{"compound": "Ba2Ca8ZnCd", "space_group": "I4/mmm", "method": "HSE12s", "average volume per atom [Å³ per atom]": 42}
{"compound": "tetragonal LuMgNO", "space_group": "#123", "method": "PBEsol", "average volume per atom [Å³ per atom]": 12}
{"compound": "orthorhombic AlGa3N2AsSb", "space_group": "#25", "method": "PBEsol", "average volume per atom [Å³ per atom]": 17}
{"compound": "monoclinic MgCd2STe2", "space_group": "#8", "method": "PBEsol", "average volume per atom [Å³ per atom]": 30}
{"compound": "cubic OsPdBi", "space_group": "#216", "method": "HSE06", "average volume per atom [Å³ per atom]": 20}
{"compound": "trigonal AcHgO6I", "space_group": "#149", "method": "PET-MAD-S 1.6+D3(BJ) (machine-learned potential)", "average volume per atom [Å³ per atom]": 15}
{"compound": "orthorhombic La2Au4Zn3Cd", "space_group": "#21", "method": "r²SCAN+D3(BJ)-ATM", "average volume per atom [Å³ per atom]": 21}
{"compound": "L12 NbRh3", "system": "-1% (111) biaxial strain", "method": "PBEsol", "average volume per atom [Å³ per atom]": 14, "experiment": "unstrained NbRh3 (Pm-3m): volume 14.43 Å³/atom (diffraction)"}
{"compound": "BaLuO6Br", "space_group": "P312", "system": "at 9 GPa", "method": "vdW-DF2", "average volume per atom [Å³ per atom]": 15}
{"compound": "chalcopyrite ZnGeAs2", "method": "HSEsol", "average volume per atom [Å³ per atom]": 22, "experiment": "volume 22.40 Å³/atom (diffraction)"}
{"compound": "trigonal PdAuIn2", "space_group": "#164", "system": "+3% (0001) biaxial strain", "method": "r²SCAN", "average volume per atom [Å³ per atom]": 22}
{"compound": "hexagonal PbTe", "space_group": "#194", "method": "r²SCAN", "average volume per atom [Å³ per atom]": 35, "experiment": "PbTe (Fm-3m): volume 33.36 Å³/atom (120 K, diffraction)"}
{"compound": "ZrNi6Al", "space_group": "P4/mmm", "system": "+3% biaxial strain in the (110) plane", "method": "r²SCAN", "average volume per atom [Å³ per atom]": 12}
{"compound": "monoclinic CsPdBr3", "space_group": "#12", "method": "PBEsol", "average volume per atom [Å³ per atom]": 36}
{"compound": "tetragonal Mo4C", "space_group": "#141", "method": "PBEsol", "average volume per atom [Å³ per atom]": 14}
{"compound": "In4Al2AsSb5", "space_group": "P3m1", "method": "PBEsol", "average volume per atom [Å³ per atom]": 32}
{"compound": "BeCdSnSiP4", "space_group": "I-4", "method": "r²SCAN", "average volume per atom [Å³ per atom]": 21}
{"compound": "rhombohedral NbAl5", "space_group": "#167", "method": "r²SCAN", "average volume per atom [Å³ per atom]": 16}
{"compound": "hexagonal Mg2HfZn6", "space_group": "#191", "method": "HISS", "average volume per atom [Å³ per atom]": 17}
{"compound": "ZrGa2", "space_group": "P6/mmm", "method": "r²SCAN+SOC", "average volume per atom [Å³ per atom]": 18, "experiment": "ZrGa2 (Cmmm): volume 17.69 Å³/atom (diffraction)"}
{"compound": "LaInAl3", "space_group": "I4mm", "method": "HSE06", "average volume per atom [Å³ per atom]": 23}
{"compound": "monoclinic MgMoS4", "space_group": "#13", "method": "PET-OMAD-S (machine-learned potential)", "average volume per atom [Å³ per atom]": 20}
{"compound": "trigonal PdAuNiSn2", "space_group": "#156", "system": "+0.5% (10-10) biaxial strain", "method": "optB88-vdW", "average volume per atom [Å³ per atom]": 19}
{"compound": "MgMn4Sn", "space_group": "F-43m", "method": "PBEsol", "average volume per atom [Å³ per atom]": 13}